Cs2Mo3As3 in P-6m2, Si substituting for As (site 2 of 2), 1 in 12 / r²SCAN / density of states within about 0.4 eV of the Fermi level: 0.510 states/eV per atom
Ga3 Ni1 Pt4 Y2 in C222, silicon atom occupying a gallium lattice site (Si_Ga) (8-fold site), 1-in-9 replacement / r²SCAN / density of states within about 0.4 eV of the Fermi level: 0.533 states/eV per atom
La2PbI2 in P-3m1, sheet, 1 layer / r2SCAN+D3(BJ) / cleavage energy: 0.20 J/m2
Al1 Co2 Ni1 Pt2, (010)-oriented slab, film thickness ~7 Å, plane indexed on the ordered lattice, Cu replacing the outermost Al atoms / HSE06 / net moment: 0.93 μB/atom
rhenium ditelluride in P-1, 2D sheet, 2-layer / HSE06+D3 / theoretical smallest direct gap: 1.423 eV / hole mass (harmonic mean over directions): 1.036 m_e
Ga9 Hf2 Mg1 in P4/mmm, zirconium atom occupying a hafnium lattice site (Zr_Hf), 1-in-8 replacement / MACE-MPA-0 (machine-learned potential) / substitution energy: -0.44 eV
Ba1 Cu1 Sr2 in R3m, calcium atom occupying a strontium lattice site (Ca_Sr) (site 2 of 2), 1-in-14 replacement / HSEsol / density of states within about 0.4 eV of the Fermi level: 0.862 states/eV per atom
Cu1 Ga1 Mn1 (11-20) in P-6m2, 4.1 Å thick layer / HSEsol / theoretical band gap: 0.00 eV
TaMo4 in I4/mmm, neutral Ta vacancy, 25-atom cell / r²SCAN / density of states within about 0.4 eV of the Fermi level: 0.624 states/eV per atom
Ag2 Ca1 Ga1 (10-10) in R-3m, 6.5 Å thick layer / HISS (remark: doubtful: it includes the strain energy of another functional's geometry) / surface energy: 0.82 J/m2
Al1 As4 B1 Ga2 in Cm / PET-OMat-S (machine-learned potential) / elastic Debye temperature: 379.5 K
Au1 Co1 Ir10 in C2/m / vdW-DF-C09 / density of states within about 0.4 eV of the Fermi level: 1.222 states/eV per atom
As1 Ba2 in I4/mmm / PBEsol / lattice constant a: 4.904 Å / lattice constant c: 17.80 Å / density: 5.426 g/cm³ / mean distance to the nearest neighbour: 3.308 Å / shortest distance between two atoms: 3.266 Å; vs experimental value: a = 5.13, c = 17.36 Å (diffraction)
Ca1 Cr1 O3, (001)-oriented slab, thickness ≈ 8 Å, Se substituted for the outermost O / r²SCAN / theoretical band gap: 0.00 eV
YSc2InN4 in Imma, (110) surface, 4.6 Å film / r²SCAN / mean distance to the nearest neighbour: 2.202 Å / distance between the film's outermost nuclei: 2.519 Å / shortest distance between two atoms: 2.119 Å
Ba1 Mn1 P2 Se8 in P-3 / HLE17 / largest spin moment on one atom: 3.906 μB
Mo1 Se4 V1 in Pmma / LDA / density of states within about 0.4 eV of the Fermi level: 0.646 states/eV per atom / largest spin moment on one atom: 0.001 μB
Np1 Ru2 Si2 (1 0 0) in I4/mmm, 6.2 Å thick layer / LDA / net moment: 0.75 μB/atom
Cd1 Se2 Te3 Zn4 (0 1 0) in Cm, 8.5 Å thick layer / vdW-DF2 / electron affinity: 4.26 eV
Co5 Ni4 in I4/mmm, neutral cobalt vacancy (V_Co) (next to 8 Co and 4 Ni), supercell size: 27 atoms / N12 / density of states within about 0.4 eV of the Fermi level: 1.202 states/eV per atom / spin polarisation near the Fermi level: -61.57 % / net spin moment of the cell: 29.15 μB / largest spin moment on one atom: 1.647 μB
Fe2Pt3 in Fdd2, (100) surface, 9.2 Å film / mBEEF / net moment: 1.54 μB/atom
Cu1 Nb1 Ru2 Ta2 (1 1 0) in P4mm, 4.3 Å thick layer / HSE12s / density of states within about 0.2 eV of the Fermi level: 0.827 states/eV per atom
Cd2 Se3 Te2 Zn3 in Cm / r²SCAN / volume: 27.4 Å³/atom
S8 Ta5, molybdenum atom occupying a tantalum lattice site (Mo_Ta) (site 1 of 3) in a sheet, 1-in-10 replacement / vdW-DF2 / work function: 6.11 eV
Cu1 F6 Y1 in R-3 / HSE06 / theoretical widest gap near the Fermi level: 5.515 eV / theoretical gap between filled and empty levels: 4.002 eV / largest spin moment on one atom: 1.260 μB
Fe3Co2Pt4Ni in Pmm2, (110) surface, 6.4 Å film / PBEsol / net moment: 1.47 μB/atom
Cu7 In6 (10-11) in R-3m, 13.3 Å thick layer / r²SCAN / work function: 4.21 eV
Fe1 Ni4 Pd1 (1 1 0) in C2/m, 6.4 Å thick layer / r²SCAN / surface energy: 2.36 J/m2
In2 N7 Sc2 Y3 in Imm2, lead atom occupying an indium lattice site (Pb_In) (site 2 of 2), 1-in-4 replacement / HSE06 / theoretical widest gap near the Fermi level: 1.467 eV / theoretical gap between filled and empty levels: 0.000 eV
As3 Sn1 Zn2 (0 1 0) in Cc, 18.3 Å thick layer / HISS (remark: doubtful: it includes the strain energy of another functional's geometry) / surface energy: 0.74 J/m2
Co1 Cu1 Mg1 O4 in Imma, neutral oxygen vacancy (V_O) (4-fold site), supercell size: 28 atoms / PBEsol (remark: doubtful: the moment doesn't fit the electron count, so bands are partly filled on this k-mesh) / density of states within about 0.4 eV of the Fermi level: 0.566 states/eV per atom / spin polarisation near the Fermi level: -12.69 % / net spin moment of the cell: 4.984 μB / largest spin moment on one atom: 1.405 μB
C4 Hg1 N4 S4 Zn1 in P1, tellurium atom occupying a sulfur lattice site (Te_S), 1-in-8 replacement / DD-RSH-CAM / theoretical widest gap near the Fermi level: 4.541 eV / theoretical gap between filled and empty levels: 4.541 eV